crystal	symmetry	system	functional	remark	result	experiment
alpha-sodium disulfide	-	-	GGA-PBE	-	length of lattice vector a 7.681 angstrom; unit-cell edge length c 5.390 angstrom; D$_{calc}$ 1.992 g/cm³; mean nearest-neighbour (NN) spacing 2.525 angstrom	a = 7.629, c = 5.394 Å (α, Na2O2 type, X-ray diffraction), density = 2.01 g/cm³ (α, Na2O2 type)
rhombohedral BaTiO3	R3m	+0.8% biaxial strain in the (10-10) plane	GGA-PBE	-	calculated smallest valence-to-conduction band gap at the same k-point 3.103 eV	unstrained BaTiO3 (tetragonal, P4mm): smallest direct gap = 3.05 eV (single crystal, 298 K, from k^2 extrapolation, optical absorption edge)
scandium aluminum nitride Sc$_2$AlN$_3$	Cm	-	MACE-MPA-0 (machine-learned potential)	-	incompressibility 142 GPa	-
nickel monoaluminide (NiAl)	P4/mmm	on the lattice of TiAl	GGA-PBE	-	magnetic moment 0.00 μ_B/atom	-
wurtzite lithium bromide	P6$_3$mc	-4.5% uniaxial strain along [1-100]	PET-MAD-S 1.6 (machine-learned potential)	-	volume per atom 24.6 A^3/atom	unstrained LiBr (Fm-3m): volume = 20.81 Å³/atom (diffraction)
ordered In$_{0.2}$Ga$_{0.6}$Al$_{0.2}$P	R3m	-	LAK	doubtful: it includes the strain energy of another functional's geometry	formation energy per atom -0.56 eV atom⁻¹	-
Ta2VN3	R32	-	rev-vdW-DF2	-	volume per atom 10.1 A^3/atom	-
NbRe$_3$S$_6$Se$_2$	P3m1	-	LDA	-	volume per atom 17.3 A^3/atom	-
YSi2NbO8	I-4	-	GGA-PBE	-	harmonic average of the effective mass of holes over crystal directions 1.515 m₀	-
ordered In$_{0.75}$Ga$_{0.25}$Se$_{0.75}$S$_{0.25}$	P3m1	-2.4% biaxial strain in the (0001) plane	PBE+D3(BJ)	-	energy relative to the unstrained structure 9.499 meV per atom; average of the two in-plane principal stresses (tension taken as positive) -2.275 GPa	-
ordered Zn$_{0.5}$Hg$_{0.5}$Se$_{0.75}$Te$_{0.25}$	Pm	-2.4% uniaxial strain along [100]	LDA	-	calculated bandgap 0.00 eV	-
LuInGaAlO$_6$	Cm	+2.4% uniaxial strain along [010]	GGA-PBE	doubtful	harmonic average of the effective mass of holes over crystal directions 2.442 m₀	-
tantalum vanadium selenide TaVSe$_5$	P2/m	-	SCAN	-	electronic density of states near the Fermi level (within about 0.4 eV) 0.432 states/eV per atom; spin polarization around the Fermi energy 29.22 %; highest spin moment of any atom 1.322 Bohr magnetons	-
intermetallic LuAu$_2$	I4/mmm	-	GGA-PBE	-	ρ$_{0λ}$ along c 13.67 10⁻¹⁶ Ω m²	-
lead aluminate (PbAl$_2$O$_4$)	Cc	on the lattice of PbGa2O4	GGA-PBEsol	-	mean nearest-neighbour (NN) spacing 1.847 angstrom; Al-site bond length averaged over the 4 nearest neighbours 1.779 angstrom	-
ordered Hf$_{0.5}$Zr$_{0.5}$NbO$_4$	P2/m	-1.5% uniaxial strain along [010]	GGA-PBE	-	calculated bandgap 0.00 eV	-
cubic MgTi$_2$O$_4$	-	-1% biaxial strain in the (001) plane	GGA-PBEsol	doubtful	energy relative to the unstrained structure 1.528 meV per atom; average of the two in-plane principal stresses (tension taken as positive) -2.051 GPa	-
In2GaP3	Imm2	-	HSEsol	-	calculated bandgap 1.61 eV	-
ordered Hf$_{0.5}$Zr$_{0.5}$Ge	Cmmm	at 5 GPa	GGA-PBEsol	-	electronic density of states near the Fermi level (within about 0.2 eV) 0.407 states/eV per atom; average v$_F$ 4.581 10⁵ m/s	-
Sb$_2$Sr$_2$CdFe$_2$O$_8$	I4/mmm	-	PBE+D3(BJ)	-	formation energy per atom -1.54 eV atom⁻¹	-
post-perovskite gallium oxide	-	-	GFN1-xTB (tight binding)	-	volume per atom 10.3 A^3/atom	Ga2O3 (C2/m): volume = 10.44 Å³/atom (273 K, diffraction)
lanthanum aluminate (LaAlO$_3$)	Imma	-3% biaxial strain in the (001) plane, other dimensions held	LDA	-	calculated smallest valence-to-conduction band gap at the same k-point 3.406 eV	unstrained LaAlO3 (perovskite, R-3c): band gap = 5.6 eV
GeBi$_2$Te$_4$	-	nanosheet, -1% uniaxial strain along a shortest lattice vector	GGA-PBEsol	-	CBM effective mass 0.09 m₀	-
Yb$_2$SO	P4/mmm	-1% biaxial strain in the (001) plane	GGA-PBEsol	4f levels left out	energy relative to the unstrained structure 2.803 meV per atom; average of the two in-plane principal stresses (tension taken as positive) -2.510 GPa	-